CsGaTe2 (C2/c) by DFT (r2SCAN) => compression modulus 19 GPa
spinel Ga2ZnO4 by DFT (r2SCAN) => compression modulus 197 GPa; vs expt.: bulk modulus = 233 GPa (spinel)
BaTe2O6 (Cmcm, orthorhombic) by DFT (r2SCAN) => compression modulus 87 GPa; vs expt.: bulk modulus = 88 GPa (synchrotron X-ray diffraction in a diamond-anvil cell)
WInO3 (Pm-3m, cubic) by DFT (r2SCAN) => compression modulus 220 GPa
ordered Ta0.5Nb0.5S2 (Pm, monoclinic) by r2SCAN+rVV10 => compression modulus 52 GPa
Ni2Ca3O6 (R-3c, rhombohedral) by r2SCAN+U+rVV10 => compression modulus 145 GPa
TaCa2SbO7 (P-4m2, tetragonal) by DFT (r2SCAN) => compression modulus 164 GPa
Co6Mn5Si (Immm, orthorhombic) by DFT (r2SCAN) => compression modulus 215 GPa